Simulation summary

formula & space group & case & experimental value & method & result \\
\hline
ordered In0.5Al0.5P & P-4m2, tetragonal & (100)-plane biaxial strain: +1.6% & - & GFN1-xTB (tight binding) & average volume per atom 24.2 Å^3/atom \\
tetragonal TlInSe2 & I4/mcm & - & volume 27.77 Å³/atom (diffraction) & r2SCAN & average volume per atom 28.9 Å^3/atom \\
2H-SiC & - & input structure: wurtzite (B4) & - & r2SCAN & energy difference ΔE with respect to the zincblende phase 4.07 meV/atom \\
AlB2N3 & I-4m2, tetragonal & - & - & GLLB-SC & electron effective mass 0.45 m_0 \\